DFT results

[r2SCAN] YSbO4 (space group P-1): net magnetic moment μ = 0.00 μB/atom
[rev-vdW-DF2] tantalum telluride Ta2Te (space group P4/nmm): net magnetic moment μ = 0.00 μB/atom
[r2SCAN] magnesium platinum germanide MgPt2Ge (space group Cmcm): net magnetic moment μ = 0.00 μB/atom
[r2SCAN] Ti-Ta compound TiTa2 (space group P42/mnm): net magnetic moment μ = 0.00 μB/atom
[r2SCAN+rVV10] lithium magnesium silicide Li2Mg3Si2 (space group R-3m): net magnetic moment μ = 0.00 μB/atom
[r2SCAN] lanthanum iridium oxide La6IrO12 (space group R-3): net magnetic moment μ = 0.00 μB/atom
[r2SCAN] lead indium sulfide PbIn2S4 (space group C2/m): net magnetic moment μ = 0.00 μB/atom
[r2SCAN] double perovskite Ba2NiOsO6: net magnetic moment μ = 0.40 μB/atom; vs observed: Ba2NiOsO6 (P-3m1): saturation moment per atom = 0.071 μB (powder, 5 K, SQUID isothermal magnetization)
[r2SCAN] neodymium thorium silicide Nd2ThSi4 (space group Immm) (remark: 4f moments left out): net magnetic moment μ = 0.00 μB/atom
[r2SCAN+D4] Bi2Sb2S3 (space group R-3m): net magnetic moment μ = 0.00 μB/atom
[r2SCAN+rVV10] AgZn3GaSe5 (space group P1): net magnetic moment μ = 0.00 μB/atom
[r2SCAN] Mn-Pd-Sn compound Mn2Pd7Sn3 (space group I4/mmm) (remark: the magnetic order is undecided): net magnetic moment μ = 0.75 μB/atom
[r2SCAN+rVV10] Ga8SbAs7 (space group F-43m): net magnetic moment μ = 0.00 μB/atom
[r2SCAN] Ni-In compound NiIn2 (space group I4/mmm): net magnetic moment μ = 0.00 μB/atom
[r2SCAN] Cs16ClF15 (space group Fm-3m): net magnetic moment μ = 0.00 μB/atom
[PBEsol] Ba-Ca-Zn compound Ba3CaZn2 (space group P4mm): net magnetic moment μ = 0.00 μB/atom
[r2SCAN] Zr-In-Sn compound ZrInSn (space group Cmcm): net magnetic moment μ = 0.00 μB/atom
[r2SCANh] Mg7Hg8GeSi16As32 (space group I-4): net magnetic moment μ = 0.00 μB/atom
[r2SCAN] bismuth platinum oxide Bi5Pt2O12 (space group C2/m): net magnetic moment μ = 0.00 μB/atom
[r2SCAN+rVV10] Al3O3N (space group R-3m): net magnetic moment μ = 0.00 μB/atom
[r2SCAN] KTP-type AgTiO(PO4): net magnetic moment μ = 0.00 μB/atom
[r2SCAN] Sm2As4O9 (space group P-1) (remark: 4f moments left out): net magnetic moment μ = 0.00 μB/atom
[r2SCAN] Li-Pd-Ga compound Li4Pd3Ga (space group Im-3m): net magnetic moment μ = 0.00 μB/atom
[HSE06] La16Ga15AlO48 (space group R-3): net magnetic moment μ = 0.00 μB/atom
[r2SCAN] Sc-Pt-Zn compound Sc3PtZn2 (space group P-3m1): net magnetic moment μ = 0.00 μB/atom
[r2SCAN+rVV10] Mo-Pd compound MoPd3 (space group R-3m): net magnetic moment μ = 0.00 μB/atom
[r2SCAN+rVV10] Ga4GeSb2S (space group I-42m): net magnetic moment μ = 0.00 μB/atom
[r2SCAN] α-VIr (space group Cmmm) (remark: the magnetic order is undecided): net magnetic moment μ = 0.00 μB/atom
[PBEsol] lead magnesium mercury oxide PbMg7Hg8O16 (space group C2/m): net magnetic moment μ = 0.00 μB/atom
[r2SCAN] Eu-Ru-In compound EuRuIn5 (space group P4/mmm): net magnetic moment μ = 0.00 μB/atom
[r2SCAN] Sc-Ru-Rh compound Sc2RuRh (space group Fm-3m): net magnetic moment μ = 0.00 μB/atom
[r2SCAN] W2Al3Ge (space group C2): net magnetic moment μ = 0.00 μB/atom